Computed values

[vdW-DF-C09] Ti3Fe3Sn2 (P-6m2): average volume per atom = 15.5 Å³ per atom
[PBEsol] Li2CoCl4 (Cmmm), uniaxial [100] strain of +1.6%: maximum site-projected spin moment = 2.475 Bohr magnetons, strain energy = 0.411 meV/atom, σ (uniaxial, tension positive) = 0.547 GPa [measured: unstrained Li2CoCl4 (low temperature orthorhombic, Cmmm): ordered moment 2.19 μB (for Co, 3.5 K, neutron powder diffraction)]
[HSE06@PBE] InGaS3 (R-3), uniaxial [0001] strain of -1.5%: computed minimum direct band gap = 1.365 eV [measured: unstrained InGaS3 (P61): band gap 2.73 eV (imaging spectroscopic ellipsometry)]
[r2SCAN] HfVNb2N4 (P2/m), (100) in-plane biaxial strain of -0.8%: average volume per atom = 10.5 Å³ per atom